MnPt4CoNi3 (Imm2, No. 44), +2% equibiaxial strain in (001)
functional: HSE06
net moment: 1.15 μB/atom

Co4Mg3Ge (P4/mmm, No. 123), at a pressure of 10 GPa
functional: PBEsol+DMFT
largest lasting moment of a d shell in the paramagnet: 0.422 μB
largest instantaneous moment of a d shell: 1.310 μB
mass enhancement of the quasiparticles: 1.824

MgSc2S4 (R-3m)
functional: HSE06+D3
theoretical smallest direct gap: 3.322 eV
shear modulus (Hill average): 11.02 GPa
Young's modulus (Hill average): 29.57 GPa
elastic constant C11: 71.67 GPa
elastic constant C12: 35.26 GPa
elastic constant C13: 21.67 GPa
experiment: MgSc2S4 (Fd-3m): band gap = 3.0 eV (powder, 300 K, optical)

ZrN2O6F2 (P-3m1, No. 164)
functional: vdW-DF3-opt2
volume: 11.9 Å³/atom